Compound, Space group, Case, experimental value, Functional, Remark, Result
CrRh₆Sn, "P4/mmm, #123", "Sb atom occupying a Sn lattice site, 1 out of 4", -, r²SCAN, -, density of states within about 0.4 eV of the Fermi energy 0.851 states/eV per atom; spin polarization near the Fermi level 21.96 %; total magnetization of the cell 4.501 μB; largest local magnetic moment (spin contribution) 2.363 μB
Ba2PtAs2, C2/m, "P substituting for As (3-fold site), 1 in 12", -, r²SCAN+SOC, -, density of states within about 0.4 eV of the Fermi energy 0.406 states/eV per atom
InAuZrTe₃(010) surface, "Cmcm, #63", slab thickness = 14.9 Å, -, PBEsol, -, WF 4.0 eV
LaHS₂(100) surface, "P2₁/m, #11", slab thickness = 15.6 Å, -, PBEsol, -, electron affinity (EA) 3.1 eV
Be3ZnS2Se2, Cmm2, -, -, HSE06, -, length of lattice vector a 7.265 Å; lattice constant b 7.291 Å; cell parameter along the c axis 5.143 Å
Cu₂CdSnTe₄, "I4̄2m, #121", "Ti atom occupying a Cd lattice site, 1 out of 4", -, PBEsol, doubtful, total magnetization of the cell 0.445 μB; largest local magnetic moment (spin contribution) 0.353 μB
ilmenite-type zinc metastannate, "R3̄, #148", -, "band gap = 3.7 eV (powder, optical absorption)", HISS, -, computed VBM–CBM gap 4.5 eV
Ra₄TeSH₄, "Cmmm, #65", -, -, vdW-DF2, -, incompressibility 29 GPa